* trigonal barium disilicide, neutral C_i defect, 27-atom cell, Si-rich: r²SCAN defect formation enthalpy ΔHf 2.27 eV
* Co3RhAs4S4 (space group R3, No. 146): HSE crystallographic density Dx 6.695 g cm⁻³, average distance from each atom to its closest neighbor 2.280 Å, unit-cell edge length a 7.928 Å, lattice constant c 9.673 Å, mean separation ⟨d⟩ between rhodium and its 6 closest neighbors 2.389 Å, mean separation ⟨d⟩ between cobalt and its 6 closest neighbors 2.319 Å
* (111)-oriented cubic cesium hafnium bromide surface, 12.4 Å film: DFT-LDA (remark: doubtful: it includes the strain energy of another functional's geometry) surface energy 0.10 J/m2
* Ca4IrCu (space group C2/c), (001) surface, 5.3 Å film: r²SCAN+D3(BJ)-ATM+SOC (remark: doubtful) average DOS within approximately ±0.2 eV of the Fermi level 0.620 states/eV per atom
* CeIr2Sn2 (space group P4/nmm): DFT-LDA magnetic moment per atom 0.13 μB/atom
* (0001)-oriented TaW2Mo2 surface (space group R-3m, No. 166), 9.1 Å film: r²SCAN E_vac − EF 4.07 eV
* Co3In2O8 (space group C2/m), neutral Co vacancy (site 2 of 2), 26-atom cell: HSE12s total magnetization of the cell 5 μB, maximum site-projected spin moment 1.194 μB
* WC-type molybdenum monocarbide: r²SCAN average DOS within approximately ±0.4 eV of the Fermi level 0.209 states/eV per atom, G_VRH 258.1 GPa, aggregate Young's modulus Y (VRH) 626.3 GPa, C11 655.5 GPa, C12 212.3 GPa, C13 165.4 GPa
* HfZrTa2Se8 (space group Cm, No. 8), Nb_Ta defect (site 2 of 2), 1 in 4: rVV10 substitutional energy -0.14 eV
* VMo2 (space group I4/mmm, No. 139), neutral v_Mo defect, 27-atom cell, Mo-rich: BEEF-vdW (remark: doubtful: it includes the strain energy of another functional's geometry) defect formation enthalpy ΔHf 3.82 eV
* Sc10CoNi (space group P-1): WC theoretical band gap 0.00 eV
* ZrTiCSe (space group P63mc, No. 186), neutral Ti_i defect, 32-atom cell: GGA-PBEsol average DOS within approximately ±0.4 eV of the Fermi level 0.395 states/eV per atom
* BeZnGe2As4 (space group C2, No. 5): GGA-PBEsol E_form -0.13 eV per atom
* (010)-oriented orthorhombic-II hafnium oxide surface, 9.9 Å film: HSE theoretical minimum direct band gap 5.549 eV [lab value: bulk HfO2 (monoclinic, P21/c): smallest direct gap 5.61 eV (powder, 300 K, diffuse reflectance)]
* (010)-oriented CaZnAs surface (space group C2/m, No. 12), 6.3 Å film: r²SCAN+rVV10 electron affinity 3.22 eV
* Ti5Al2C3 MAX phase, Sn_Ti defect (site 3 of 3), 1 in 20: r²SCAN+SOC average DOS within approximately ±0.4 eV of the Fermi level 0.330 states/eV per atom